Computed values

When BaAl2HfO6 (space group P4/mmm) (at 2.5 GPa) is calculated with PBE, the electron effective mass is 0.55 electron masses.

We ran LDA on Cr2F5 (space group C2/c, monoclinic) (FM state) (remark: doubtful: it includes the strain energy of another functional's geometry) and found that its formation energy is -2.55 eV per atom.

When Fe5Co4Pd (space group P4/mmm, tetragonal) (biaxially strained by +1% in the (001) plane) is calculated with PBEsol, the strain normal to the (001) plane is -1.284 %.

When BaSrZr2O6 (space group Amm2, orthorhombic) is calculated with LDA (remark: doubtful: it includes the strain energy of another functional's geometry), the formation energy is -3.66 eV per atom.

When Si5CGe4 (space group R3m, rhombohedral) (biaxially strained by +1% in the (0001) plane) is calculated with GFN1-xTB (tight binding), the density of states within about 0.2 eV of the Fermi level is 0.057 states/eV per atom, the energy relative to the unstrained cell is 2.436 meV/atom and the mean in-plane stress, positive in tension is 1.915 GPa.

We ran LDA on MoIrSi (space group F-43m, cubic) (remark: doubtful) and found that its mean Fermi velocity is 3.694 10⁵ m/s.

When a 2D form of GeP is calculated with GLLB-SC, the electron effective mass is 0.27 electron masses.

When a 2D form of Zr3S5Se is calculated with PBEsol, the mean in-plane Young's modulus of the sheet is 73.37 N/m.

When rhombohedral GeSe is calculated with LDA, the bulk modulus is 54 GPa. In the lab, GeSe (Pnma) shows a bulk modulus of 37.9 GPa.

We ran PET-OMat-S (machine-learned potential) on MoCr3O8 (space group P2/m, monoclinic) (ε_[001] = -0.8%, uniaxial) and found that its volume is 10.5 Å³ per atom.

When Ti4CoNi3Si4 (space group Pm) (-2% biaxial strain in the (001) plane) is calculated with MACE-MPA-0 (machine-learned potential), the volume is 12.9 Å³ per atom.

We ran LDA on wurtzite SiGe (space group P63mc, hexagonal) and found that its bulk modulus is 86 GPa.

We ran PBE on ZnV2O6 (space group C2, monoclinic) (biaxially strained by +0.75% in the (001) plane) and found that its hole mass (harmonic mean over directions) is 2.478 m_e.

When ScInN2 (space group R-3m, rhombohedral) is calculated with PBEsol, the hole mass (harmonic mean over directions) is 0.398 m_e.

When cubic perovskite KMnF3 (space group Pm-3m, cubic) (biaxially strained by +2% in the (001) plane) is calculated with PBEsol, the theoretical band gap is 2.09 eV.

When In4TeSe2S (space group P3m1, trigonal) is calculated with PBE+D3(BJ), the volume is 30.1 Å³ per atom.

When GeSiO4 (space group Cc, monoclinic) (biaxially strained by +0.8% in the (001) plane) is calculated with PBE (remark: doubtful), the hole mass (harmonic mean over directions) is 3.471 m_e.

When GeSi3 (space group Cm) (-0.5% uniaxial strain along [100]) is calculated with Tersoff (force field), the volume is 20.6 Å³ per atom.

When AuSn2Sb2 (space group C222) is calculated with PBEsol+D3(BJ) (remark: doubtful: it includes the strain energy of another functional's geometry), the formation energy is -0.01 eV per atom.

When InGa5PAs5 (space group Cm, monoclinic) is calculated with HSE06@PBE, the theoretical smallest direct gap is 0.802 eV.

We ran PBEsol on hcp Co (space group P63/mmc) (-1% biaxial strain in the (0001) plane) and found that its volume is 10.2 Å³ per atom. Measurements on unstrained Co (P63/mmc) find a volume of 11.08 Å³/atom (diffraction).

When TaWMo (space group Fmm2, orthorhombic) (ε_[100] = +1.5%, uniaxial) is calculated with PET-OMat-S (machine-learned potential), the volume is 16.7 Å³ per atom.

We ran PET-OMat-S (machine-learned potential) on GeSi3C3Sn (space group P3m1, trigonal) and found that its shear modulus (Hill average) is 79.41 GPa, its Young's modulus (Hill average) is 198.0 GPa, its elastic constant C11 is 220.0 GPa, its elastic constant C12 is 69.61 GPa, its elastic constant C13 is 76.50 GPa and its elastic constant C33 is 299.1 GPa.

We ran PBE+U on Mn2Ir2O7 (space group Fd-3m, cubic) and found that its magnetic moment is 0.80 μB per atom.

When L12 PtCu3 is calculated with PBE, the volume is 13.0 Å³ per atom.

When Ba3Sn2TiO9 (space group P4/mmm, tetragonal) is calculated with MACE-MPA-0 (machine-learned potential), the bulk modulus is 141 GPa.

When K6TaNbO16 (space group C2, monoclinic) (biaxially strained by -3% in the (001) plane) is calculated with PBE, the volume is 15.5 Å³ per atom.

We ran HSE06 on a 2D form of ZrTiSeS3O2 (biaxial strain ε∥ = +4%) and found that its theoretical band gap is 1.96 eV.

When 6H-ZnS is calculated with PBE, the theoretical smallest direct gap is 2.238 eV. In the lab, ZnS (P63mc) shows a band gap of 3.84 eV (6H).

We ran LDA on SnO (space group Pmn21, orthorhombic) (biaxially strained by -1.2% in the (010) plane) and found that its lowest optical phonon at the zone centre (negative if imaginary) is 99.07 cm⁻¹.

We ran PBE on Mg2HgIn2Pb (space group Pm, monoclinic) and found that its theoretical band gap is 0.00 eV.

When a 2D form of Bi5SbTe9 (biaxial strain ε∥ = -1%) is calculated with HSEsol, the theoretical smallest direct gap is 1.581 eV.